ScZn (Pnma) was studied in r2SCAN, where its mean atomic volume equals 18.4 Å³/atom. When ScZn (Pm-3m) is measured, the volume is 18.80 Å³/atom (diffraction).
Within r2SCAN, Ti4WGa3 (I4/mmm, tetragonal) is found to have an elastic tensor component C11 of 256 GPa, an elastic tensor component C12 of 47.6 GPa, an elastic tensor component C13 of 135 GPa, an elastic tensor component C33 of 175 GPa, an elastic tensor component C44 of 105 GPa and an elastic tensor component C66 of 15.3 GPa.